According to rev-vdW-DF2, BN [P-6m2] (under biaxial strain of +1% in the (0001) plane) (remark: without LO-TO splitting) has a highest-frequency Γ mode without LO–TO splitting of 1295 cm^-1. In the lab, unstrained BN (hexagonal, AA' stacking, P63/mmc) shows a highest zone-centre phonon of 1366 cm⁻¹ (Raman spectroscopy).
According to r2SCAN+rVV10, Zn2SeTe [P3m1] has a mean atomic volume of 25.3 Å³/atom.
At the GGA-PBEsol level, Ti2NbMoAl12 [Pmmm] (-1.5% biaxial strain in the (100) plane) shows a mean atomic volume of 15.1 Å³/atom.
According to AM05, Li2PdGa [F-43m] has a D(E) averaged from about 0.2 eV below to about 0.2 eV above E_F of 0.358 states/eV per atom and an average band velocity magnitude at E_F of 8.615 10⁵ m/s.